Computed values

Compound  Symmetry  Case  Theory  Remark  Result  experiment
Ti3Mo3Te2Se5S5  Cm  -  DFT (r2SCAN)  -  net magnetization 0.00 Bohr magnetons per atom  -
NaTh2S3  No. 164  -  DFT (r2SCAN)  -  net magnetization 0.00 Bohr magnetons per atom  -
NaZr6C2  P-3m1  -  DFT (r2SCAN)  -  E_f -0.43 eV atom⁻¹  -
TaGa2Al  No. 119  (110) face  DFT (r2SCAN)  -  work function 3.97 eV  -
Sc6Hf3C6Sb2  No. 162  -  DFT (r2SCAN)  -  E_f -0.90 eV atom⁻¹  -
CsScZr3N5  R3m  -  r²SCAN+rVV10  -  rigidity modulus 100 GPa; elastic modulus 250 GPa  -
orthorhombic barium germanate  -  (001) face  DFT (r2SCAN)  -  ionisation energy I at the semilocal level 5.80 eV; electron affinity χ from a semilocal functional 1.41 eV  -
Sr12BiTa7O32  No. 1  -  hybrid DFT (HSE06)  -  net magnetization 0.00 Bohr magnetons per atom  -
(CO2)2(SO3)  C2  (103) surface  r²SCAN+rVV10  -  surface energy per unit area 0.10 J m⁻²  -
Rb2Zn2BeSe4  No. 72  -  hybrid DFT (HSE06)  -  average volume per atom 26.0 A^3/atom  -
Nd4SnBiON  No. 31  (120) face  DFT (r2SCAN)  on (120), N next to Nd, H to N and Nd  r2SCAN NH3* dissociation barrier 0.70 eV; r2SCAN TS energy for NH3 dissociation relative to the gas-phase molecule and clean surface -0.38 eV  -
RbSc3Th2Se6  No. 164  -  DFT (r2SCAN)  -  E_f -1.78 eV atom⁻¹  -
LiI (lithium iodide)  No. 225  -  r²SCAN+rVV10  -  splitting between the lowest and next conduction bands at the conduction band minimum 0.92 eV; closest approach in energy of the top valence band to the next lower band around the VBM 0.00 eV; hole effective mass in the lightest direction 1.04 m₀; highest hole effective mass in any crystal direction 1.04 m₀; depth of the highest opposite-spin valence state below the valence band maximum 0.00 eV; energy separation between the highest and second-highest valence bands at the VBM k-point 0.20 eV  -
ordered Ga0.5Al1.5O3  No. 7  -  hybrid DFT (HSE06)  -  E_f -2.84 eV atom⁻¹  -
Mg15OsBr6Cl26  No. 12  -  r²SCAN+rVV10  -  E_f -2.00 eV atom⁻¹  -
HfFeSn  No. 216  (110) face  DFT (r2SCAN)  -  work function 4.29 eV  -
Ni2Pd5Al8  No. 166  -  DFT (r2SCAN)  -  bulk modulus B0 156 GPa  -
Al2TaSbO8  No. 44  -  r²SCAN+rVV10  -  rigidity modulus 131 GPa; elastic modulus 330 GPa  -
Mn2FeAl  No. 44  (112) face  DFT (r2SCAN)  on the second side of (112), nearest to Fe and Mn  r2SCAN NH3* dissociation barrier 0.76 eV; r2SCAN NH3(g) dissociative chemisorption barrier 0.04 eV; dissociative chemisorption energy of NH3 with fragments on neighbouring sites at the r²SCAN level -1.11 eV; r2SCAN TS energy for NH3 dissociation relative to the gas-phase molecule and clean surface 0.04 eV  -
Pt2B  No. 164  (0001) face  r²SCAN+rVV10  -  surface energy per unit area 1.90 J m⁻²  -
Ni2V2O7 (nickel pyrovanadate)  No. 147  -  hybrid DFT (HSE06)  -  theoretical band-gap energy 2.45 eV  -
Mn3O2(TeO3)2  No. 12  -  r²SCAN+U+rVV10  -  bulk modulus B0 48 GPa  -
Sr7Mg5Cd12As16  No. 8  -  DFT (r2SCAN)  -  E_f -0.82 eV atom⁻¹  -
HgZn2Si3As6  No. 24  -  DFT (r2SCAN)  -  ionisation energy of a hydrogen-like donor 4.8 meV; effective Bohr radius of a hydrogenic donor 100.4 angstrom; static permittivity εs in the screened Coulomb potential of a point charge 14.8  -
Ti32Ge16O  No. 187  non-spin-polarized  DFT (r2SCAN)  -  average volume per atom 15.6 A^3/atom  -
SmTaO4  C2/c  -  DFT (r2SCAN)  4f moments left out  net magnetization 0.00 Bohr magnetons per atom  -
LiSiB6  Cmce  gap: HSE06, wavelength: 589, thickness: 500  r²SCAN with independent particles and HSE06's gap  -  polarization-dependent absorption edge shift 0.04 eV; optical absorption coefficient α at 589 nm 0.00 per μm; photovoltaic efficiency limit for an absorber thickness of 500 nm 4.6 %; high-frequency dielectric constant ε∞ in the independent-particle approximation 7.78  -
WSi2 (tungsten disilicide)  No. 21  -  DFT (r2SCAN)  -  net magnetization 0.00 Bohr magnetons per atom  -
MgSb2S4  No. 62  -  hybrid DFT (HSE06)  -  theoretical smallest valence-to-conduction band separation at the same k-point 1.96 eV; density 4.01 g/cm3; decomposition energy ΔEd (compound minus competing phases) 31 meV/atom  -
LiCu3AlSbO6  No. 149  (10-10) face  DFT (r2SCAN)  may be polar  surface energy per unit area 1.08 J m⁻²  -
LaMo2Si2C  No. 123  (001) face  DFT (r2SCAN)  on (001), with the saddle 0.17 eV below the gas  r2SCAN H2(g) dissociative chemisorption barrier 0 eV  -
Zn(OH)F (zinc hydroxyfluoride)  No. 19  -  hybrid DFT (HSE06)  -  average volume per atom 9.1 A^3/atom  Zn(OH)F (Pnma): volume = 9.38 Å³/atom (diffraction)